Formula	Space group	Case	Theory	Remark	Result	measured
monoclinic rubidium strontium cadmium oxide (Rb2SrCd2O4)	C2/m, No. 12	-	DFT (LDA)	-	calculated direct band gap 1.355 eV	-
tetragonal LaMo2Ge2C	P4/mmm, No. 123	-	r²SCAN+SOC	-	density of states within about 0.2 eV of the Fermi energy 0.472 states/eV per atom	-
orthorhombic intermetallic W2Mo2Ir3Pt	Cmm2, No. 35	-	DFT-PBEsol	-	density of states within about 0.2 eV of the Fermi energy 0.527 states/eV per atom; Voigt–Reuss–Hill shear modulus 199.3 GPa; E_VRH 500.9 GPa; ν (Hill average) 0.257; polycrystalline longitudinal sound velocity 5.690 km s⁻¹; shear sound speed (polycrystalline) 3.254 km s⁻¹	-
In2Ga6Se7S	P3m1	-0.5% biaxial strain in the (0001) plane	r²SCAN+D3(BJ)	-	total energy per atom referenced to zero strain 0.459 meV per atom; average in-plane normal stress (+ tensile, − compressive) -0.582 GPa	-
rhombohedral cadmium indium tin oxide (CdIn2SnO6)	R3, No. 146	+3% uniaxial strain along [1-100], other dimensions held	DFT-PBEsol	doubtful	total (electronic + ionic) dielectric constant 15	-
rhombohedral cadmium oxide (CdO)	R3m, No. 160	-2% uniaxial strain along [0001]	DFT-PBEsol	-	average volume per atom 16 Å^3/atom	unstrained CdO (Fm-3m): volume = 12.94 Å³/atom (diffraction)
tetragonal Hg2SnGeAs4	I-42m, No. 121	-	hybrid DFT (HSE06)	-	average volume per atom 27 Å^3/atom	-
kawazulite (Bi2Te2Se)	-	-1.5% uniaxial strain along [1-100]	PET-OMat-S+D3(BJ) (machine-learned potential)	without LO-TO splitting	highest-frequency Γ mode without LO–TO splitting 153 cm-1	unstrained Bi2Te2Se (R-3m): highest zone-centre phonon = 154.7 cm⁻¹ (4 K, Raman scattering)
monoclinic Sc4Se3STe2	C2, No. 5	+2% biaxial strain in the (010) plane	HSE03+SOC	-	calculated direct band gap 1.557 eV; total energy per atom referenced to zero strain 7.860 meV per atom; average in-plane normal stress (+ tensile, − compressive) 2.308 GPa	-
ZrSnTe4	P2/m	-	r²SCAN+D3(BJ)	-	average volume per atom 32 Å^3/atom	-
rhombohedral intermetallic V4Mo	R-3m, No. 166	at 8 GPa	DFT-PBEsol	-	lowest ω_opt(Γ) (< 0 if imaginary) 220.6 cm-1	-
orthorhombic barium oxide (BaO2)	Cmcm, No. 63	-	RPA@r²SCAN	doubtful: it includes the strain energy of another functional's geometry	enthalpy of formation -2.0 eV/atom	BaO2 (I4/mmm): formation enthalpy = -2.19 eV/atom (298 K)